HSE06 gives CsNbTeO6 (P312) a calculated direct band gap of 3.62 eV, a ρ_calc of 4.53 g/cm^3 and an energy relative to competing phases of 79 meV per atom. r2SCAN gives TiY2Sb4F30 (C2/m, #12) an enthalpy of formation of -3.0 eV per atom. r2SCAN+U gives the (211) face of Nb2Ti2Cu3O12 (Pn-3, #201) (remark: may be polar) a specific surface energy of 1.4 J/m^2. HSE06+D3 gives MgCuBa2O2TeF (P4/nmm, #129) a cell volume per atom of 18 Å3/atom. r2SCAN gives the (102) face of WTaCN (Pmm2, #25) a specific surface energy of 3.5 J/m^2. HSE06 predicts that Sc6MoO12 (R-3) has a calculated direct band gap of 4.06 eV, a calculated SOC-corrected band gap of 3.95 eV, a ρ_calc of 4.33 g/cm^3 and an energy relative to competing phases of 38 meV per atom. r2SCAN predicts that Hf2LaN3 (P63/mmc, #194) has a γ (most stable face and termination) of 1.54 J/m^2 and a WF of the most easily formed facet in its most stable termination of 3.12 eV. HSE06 gives InZnGeAs3 (Cm, #8) a calculated E_g of 0.3 eV. r2SCAN predicts that the (100) surface of orthorhombic MgSiN2 (Pna21) has a r2SCAN-calculated energy of nondissociative adsorption of CH4 of -0.23 eV. r2SCAN+U gives MoLiO2 (Pmmn, #59) a cell volume per atom of 10 Å3/atom. r2SCAN+rVV10 predicts that ordered IrAs0.5P1.5 (P21, #4) has a cell volume per atom of 16 Å3/atom. In experiments on HfN (Fm-3m), the bulk modulus is 260 GPa. PBEsol gives HfN (P63/mmc, #194) a B_0 of 280 GPa. HSE06 gives Al3H6B2C3P5O20 (P21, #4) a calculated E_g of 6.7 eV. HSEsol gives TaPaNa2O6 (P21/c, #14) an enthalpy of formation of -3.0 eV per atom. r2SCAN predicts that Ga3CuCa2P4 (R3m, #160) has an ε_∞ (r2SCAN) of 10.71. HSE06 gives Tm2O2Se (P-3m1) (remark: 4f levels left out) a calculated E_g of 3.1 eV. r2SCAN gives Bi2Rh3Sc2 (I4/mmm, #139) a modulus of rigidity (G) of 31 GPa and a Young modulus of 79 GPa. r2SCAN predicts that Hf3Te2 (I4/mmm, #139) has an enthalpy of formation of -0.7 eV per atom. r2SCAN gives the (111) face of W2CrN3 (Cmcm, #63) a specific surface energy of 2.0 J/m^2. HSE06 gives CdKP (P63/mmc, #194) a calculated direct band gap of 1.04 eV and a calculated SOC-corrected band gap of 1.02 eV. r2SCAN gives Al4ThC4 (P4/n, #85) an energy relative to competing phases of -28 meV per atom. r2SCAN+rVV10 predicts that Be4HgTe5 (I-4, #82) has a calculated E_g of 2.1 eV. r2SCAN predicts that the (111) face of AlCu3Ho3Si2 (Pnma, #62) has a specific surface energy of 1.5 J/m^2. the study of a defect in HSE06 (with r2SCAN+rVV10's lattice and size correction) predicts that the H_i defect in alpha-PbO2-type TiO2 has an E_C − E_D of interstitial hydrogen (HSE06) of 0.54 eV, an ionisation energy of the defect's deepest level with respect to the nearer band edge (HSE06) of 0.54 eV and an E_f(H_i⁺, E_F = E_VBM) from HSE06 referenced to H2(g) of -2.45 eV. Experimentally, MgAl2O4 (Pnma) has a bulk modulus of 213 GPa (calcium ferrite type, pressure derivative fixed to 4). r2SCAN gives MgAl2O4 (Pnma) a B_0 of 155 GPa. r2SCAN predicts that Ir5Ge3 (Pbam, #55) has a ρ_calc of 16.69 g/cm^3, an energy relative to competing phases of 156 meV per atom, an atomization energy per atom of 6.00 eV per atom and an electronic density of states at the Fermi level N(E_F) of 0.40 per eV per atom. r2SCAN predicts that Sc12Co2OsSnSi2 (Immm) has a ρ_calc of 4.70 g/cm^3, an energy relative to competing phases of 28 meV per atom, an atomization energy per atom of 4.85 eV per atom and an electronic density of states at the Fermi level N(E_F) of 0.63 per eV per atom. r2SCAN+rVV10 gives GaTlO2 (I-42d, #122) a ρ_calc of 8.09 g/cm^3, an energy relative to competing phases of 29 meV per atom and an atomization energy per atom of 4.35 eV per atom. r2SCAN predicts that BiLaO3 (R3c, #161) has a cell volume per atom of 17 Å3/atom. r2SCAN predicts that the (11-22) face of BiPd (P63/mmc, #194) (slab: large) has an adsorption energy of COOH calculated with the r²SCAN functional of -0.54 eV, an adsorption energy of HCOO calculated with the r²SCAN functional of -0.81 eV and an E_ads(COOH) − E_ads(HCOO) (r2SCAN) of 0.27 eV. r2SCAN gives Zr4U3P8 (R-3m, #166) a B_0 of 94 GPa. r2SCAN predicts that Au3Ir10Ni5 (P-3m1, #164) (remark: the magnetic order is undecided) has a largest local moment of 0.70 μB, a volume magnetization μ_0M of 0.11 T, a Fermi-level spin polarization magnitude of 9 % and an energy of the lowest non-ferromagnetic order relative to the ferromagnetic state of -2 meV per magnetic atom.